Calculated properties

At the PET-OMAD-S (machine-learned potential) level, GeSi5C5Sn [R3] (+2% biaxial strain in the (0001) plane, other dimensions held) shows an energy relative to the unstrained cell of 13.53 meV/atom and a mean in-plane stress, positive in tension of 8.251 GPa. At the PBE+D3(BJ) level, orthorhombic Sn2In3 [Fmmm, orthorhombic] shows a density of states within about 0.2 eV of the Fermi level of 0.507 states/eV per atom. At the BLYP level, rhombohedral AlGaInScO6 [R3, rhombohedral] (+3% biaxial strain in the (0001) plane) shows a computed band gap of 2.7 eV. According to DFT-PBE, cubic ZnMg3O4 [Pm-3m, cubic] has a volume of 10 Å³/atom. At the DFT-PBE level, CdZnO2 [P-4m2] shows a density of 6.036 g/cm³, a mean distance to the nearest neighbour of 2.064 Å, a lattice constant a of 3.413 Å, a lattice constant c of 4.953 Å and a mean distance from the Cd site to its 4 nearest neighbours of 2.212 Å. At the AM05 level, cubic SnCu [Pm-3m, cubic] shows a volume of 18 Å³/atom. As measured, SnCu (P63/mmc) has a volume of 19.33 Å³/atom (diffraction). According to DFT-r2SCAN, trigonal MoHfCN [P3m1, trigonal] has a density of states within about 0.2 eV of the Fermi level of 0.618 states/eV per atom and a mean Fermi velocity of 3.452 10⁵ m/s. According to PBE+D3, orthorhombic Al4Sb3As [Amm2, orthorhombic] (-0.8% biaxial strain in the (001) plane) has a volume of 28 Å³/atom. At the DFT-PBEsol level, hexagonal BiAgBa [P63/mmc, hexagonal] (remark: without LO-TO splitting) shows a highest zone-center phonon frequency of 130 cm-1. At the DFT-PBEsol level, high-temperature clinoenstatite (magnesium metasilicate) [C2/c, monoclinic] (+2% uniaxial strain along [010], other dimensions held) shows a mean electron effective mass of 0.42 m_e. At the MACE-MPA-0 (machine-learned potential) level, Pb2TiSnO6 [Pmm2] (+1.5% biaxial strain in the (100) plane) shows a volume of 14 Å³/atom. At the PBE+D3(BJ) level, tetragonal WVN2Se2 [P4/mmm, tetragonal] shows a formation energy of -0.4 eV/atom. At the DFT-PBEsol level, NbRu [P4/mmm] (remark: without LO-TO splitting) shows a highest zone-center phonon frequency of 154 cm-1. At the DFT-PBEsol level, trigonal Ga2B2N3P [P3m1, trigonal] shows a formation energy of -0.5 eV/atom. At the DFT-PBEsol level, β-trigermanium tetranitride (-3.6% biaxial strain in the (0001) plane, other dimensions held) shows an energy relative to the unstrained cell of 47.88 meV/atom and a mean in-plane stress, positive in tension of -18.31 GPa. At the DFT-HSE06 level, rhombohedral VNaSe2 [R-3m, rhombohedral] (on the lattice of NaInSe2) shows a net magnetic moment of 0.5 μB/atom. According to GFN1-xTB (tight binding), hexagonal MoSSe [P63mc, hexagonal] (-0.8% uniaxial strain along [1-100]) (remark: doubtful: it relaxed to a cell whose proportions differ from the given one's by over 8%) has a lowest optical phonon at the zone centre (negative if imaginary) of 17.57 cm⁻¹. According to DFT-PBEsol, tetragonal PtGeSeTe [P4/mmm, tetragonal] has a volume of 21 Å³/atom. At the PW91 level, monoclinic Pd2GeBi [Cm, monoclinic] (+1% uniaxial strain along [100], other dimensions held) shows a density of states within about 0.2 eV of the Fermi level of 0.359 states/eV per atom. According to DFT-PBEsol, CdZn2Se3 [P3m1] has a volume of 24 Å³/atom. According to DFT-PBE, rhombohedral Co3MnLi4O8 [R-3m, rhombohedral] has a net magnetic moment of 0.1 μB/atom. According to optB88-vdW, hexagonal Mo3TaS8 [P-6m2, hexagonal] has a density of states within about 0.4 eV of the Fermi level of 0.174 states/eV per atom. According to DFT-PBE, tetragonal CrRb3F6 [I4/mmm, tetragonal] has a net magnetic moment of 0.3 μB/atom. According to PBEsol+D3(BJ), rock-salt CaS [Fm-3m] has a volume of 22 Å³/atom. In experiments on it, the volume is 23.03 Å³/atom (diffraction).